DFT results

crystal & symmetry & case & functional & remark & result & experiment \\
\hline
Ca-Sc-Cu-Ga compound CaScCu$_2$Ga$_2$ & P$\bar{3}$m1 & (11$\bar{2}$0) surface, 4.3 Å film & TASK & - & near-Fermi-level density of states (DOS, window half-width ≈ 0.2 eV) 0.322 states/eV per atom & - \\
Li$_2$AgAsSe$_2$S$_2$ & Fmm2 & - & vdW-DF-C09 & doubtful & average electron effective mass 0.45 m₀ & - \\
strontium tin sulfide (SrSnS$_2$) & Cm & (010) surface, 5.9 Å film & optB86b-vdW & - & electron affinity χ 2.22 eV & - \\
CdZn$_4$Se$_2$Te$_3$ & Cm & - & Stillinger-Weber (force field) & - & Voigt–Reuss–Hill shear modulus 26.27 GPa; VRH-averaged elastic modulus E 68.81 GPa; VRH Poisson's ratio 0.310; polycrystalline longitudinal elastic wave velocity v$_l$ 4.121 km/s; v$_t$ (polycrystal) 2.163 km/s; Debye temperature from elastic constants 239.9 K & - \\
galena (PbS) & Fm-3m & - & DFT (r2SCAN) & - & cell length a 5.975 Å & a = 5.94 Å (295 K, synchrotron X-ray powder diffraction) \\
Sc3BiTe2 & I4/mmm & - & DFT-PBEsol & - & near-Fermi-level density of states (DOS, window half-width ≈ 0.2 eV) 0.612 states/eV per atom & - \\
SiSSe & C2/m & As replacing S ($\mathrm{As_{S}}$), 6.25% As & GW (G0W0@r2SCAN) & - & calculated largest energy gap near the Fermi level 2.228 eV; calculated energy gap between occupied and unoccupied states 2.228 eV & - \\
silver molybdenum bromide (Ag$_2$MoBr$_6$) & - & two-dimensional (2D) nanosheet & DFT (LDA) & - & near-Fermi-level density of states (DOS, window half-width ≈ 0.4 eV) 0.488 states/eV per atom; DOS spin polarization near E$_F$ 71.92 %; maximum local spin moment 1.828 Bohr magnetons & - \\
iron nickel selenide (FeNiSe$_4$) & P2$_1$/c & (001) surface, 11.5 Å film & hybrid DFT (HSE06) & doubtful & electron affinity χ 4.44 eV & - \\
Mg-Pd-Ga compound MgPd$_2$Ga & P4/mmm & neutral Ga-on-Pd antisite ($\mathrm{Ga_{Pd}}$), 32-atom cell & r2SCAN+rVV10 & - & near-Fermi-level density of states (DOS, window half-width ≈ 0.4 eV) 0.349 states/eV per atom & - \\
RuGeSi & P4/nmm & (100) surface, 10.2 Å film & rev-vdW-DF2 & doubtful: it includes the strain energy of another functional's geometry & γ$_{surf}$ 1.39 J/m^2 & - \\
tungsten titanium carbide (WTi$_3$C$_4$) & I4/mmm & (100) surface, 10.7 Å film & DFT-PBEsol & - & γ$_{surf}$ 1.74 J/m^2 & - \\
TaW2Mo5 & I4/mmm & V substituting for W, 1 in 8 & DFT (r2SCAN) & - & energy of substitution -0.29 eV & - \\
Y-Cu-In compound Y$_3$Cu$_2$In$_3$ & P$\bar{6}$2m & (10$\bar{1}$0) surface, 19.4 Å film & DFT (LDA) & - & calculated bandgap energy 0.00 eV & - \\
Au-Cu-Zn compound AuCu$_2$Zn & Pmmm & - & SG4 & - & near-Fermi-level density of states (DOS, window half-width ≈ 0.4 eV) 0.289 states/eV per atom & - \\
Cr-Zn compound CrZn$_6$ & I4/mmm & Ni replacing Zn ($\mathrm{Ni_{Zn}}$) (site 1 of 2), 1 in 24 & DFT (r2SCAN) & - & cell length a 5.309 Å; c 7.520 Å; average distance from the impurity site to the 10 nearest atoms 2.591 Å; ΔV/V (per-atom volumes) -0.839 % & - \\
alpha-CuGaO$_2$ & - & vanadium replacing Ga, 25% V & hybrid DFT (HSE06) & - & calculated largest energy gap near the Fermi level 2.327 eV; calculated energy gap between occupied and unoccupied states 2.327 eV; cell spin magnetic moment 2 Bohr magnetons; maximum local spin moment 1.865 Bohr magnetons & undoped CuGaO2 (R-3m): band gap 2.55 eV (powder, optical absorption) \\
Na$_2$LaSbTe$_4$ & P2/m & neutral La-on-Sb antisite ($\mathrm{La_{Sb}}$), 32-atom cell, from the pure elements & DFT (r2SCAN) & - & formation enthalpy -4.65 eV & - \\
Cr-Ir compound CrIr & Pmma & (100) surface, 10.4 Å film & SevenNet-l3i5 (machine-learned potential) & - & γ$_{surf}$ 2.75 J/m^2 & - \\
tetragonal Zr$_2$Cu & - & (110) surface, 9.0 Å film & PET-MAD-S 1.6 (machine-learned potential) & - & γ$_{surf}$ 1.87 J/m^2 & - \\
Ti-Rh-Al compound TiRh$_4$Al$_5$ & P4/mmm & neutral Al vacancy ($\mathrm{V_{Al}}$) (site 3 of 3), 40-atom cell, from the pure elements & r2SCAN+SOC & doubtful: it includes the strain energy of another functional's geometry & formation enthalpy 2.86 eV & - \\
zirconium cobalt silicide (ZrCo$_3$Si$_2$) & P6/mmm & Sn replacing Si ($\mathrm{Sn_{Si}}$), 1 in 12 & DFT (r2SCAN) & - & cell length a 5.002 Å; c 3.566 Å; average distance from the impurity site to the 6 nearest atoms 2.425 Å; ΔV/V (per-atom volumes) 2.429 % & - \\
Rh-Ir compound RhIr$_3$ & Fmmm & - & DFT (LDA) & - & near-Fermi-level density of states (DOS, window half-width ≈ 0.4 eV) 1.045 states/eV per atom & - \\
Y4N2S2Se & C2/m & - & hybrid DFT (HSE06) & - & ΔH$_f$ -2.10 eV atom⁻¹ & - \\